## CeIn3 in Pm-3m, #221
RPBE results
cell volume per atom: 27.2 A^3/atom
experiment: volume 25.80 Å³/atom (diffraction)

## AgBiP2S6 in P-1
r2SCAN0 results
calculated E_g^dir: 3.15 eV
experiment: band gap 1.7 eV (powder, 295 K, diffuse reflectance)